First-principles data

With HSE, we obtain for the zinc mercury titanium oxide ZnHgTi2O6 (#146) a heat of formation of -2.2 eV per atom.
Calculations on the strontium silver hafnium selenide Sr2Ag2HfSe5 (#12) with HSE yield a heat of formation of -1.4 eV per atom.
With DFT-LDA, we obtain for MgGa2Se4 (P-42m) a heat of formation of -0.7 eV per atom.
Calculations on the niobium titanium nitride NbTiN2 (#26) with HSE (remark: doubtful: it includes the strain energy of another functional's geometry) yield a heat of formation of -1.3 eV per atom.
Calculations on the magnesium indium nitride Mg6In2N (#123) with TM yield a heat of formation of -0.3 eV per atom.
With TM, we obtain for the nickel boride NiB (#141) a heat of formation of -0.3 eV per atom. Experiment gives NiB (Cmcm) a formation enthalpy of -46 kJ/mol (quoted from thermochemical reference data).
Calculations on GaB3N4 (P-43m) with PBEsol+D4 yield a heat of formation of -0.9 eV per atom.
Calculations on Ga2Al2PSb3 (#25) with r²SCAN yield a heat of formation of -0.3 eV per atom.
With r²SCAN, we obtain for the zirconium gallium nitride Zr3GaN (#63) a heat of formation of -1.2 eV per atom.
Calculations on the sodium actinium yttrium sulfide Na2AcYS4 (#10) with r²SCAN+SOC yield a heat of formation of -2.1 eV per atom.
With SOGGA, we obtain for TaW3 intermetallic (#123) a heat of formation of -0.1 eV per atom.
With r²SCAN+D3(BJ)-ATM, we obtain for Mg3ZnSi4O12 (#5) (remark: doubtful: it includes the strain energy of another functional's geometry) a heat of formation of -2.9 eV per atom.
Calculations on TiPtCuZn intermetallic (#119) with MACE-MPA-0 (machine-learned potential) yield a heat of formation of -0.5 eV per atom.
Calculations on HfCo2In (Fm-3m) with optB86b-vdW yield a heat of formation of -0.3 eV per atom.
Calculations on SrCa2Ag2Zn intermetallic (#12) with BEEF-vdW (remark: doubtful: it includes the strain energy of another functional's geometry) yield a heat of formation of -0.3 eV per atom.
With r²SCAN+SOC, we obtain for the barium gold indium sulfide BaAu2InS4 (#23) (remark: doubtful: it includes the strain energy of another functional's geometry) a heat of formation of -0.9 eV per atom.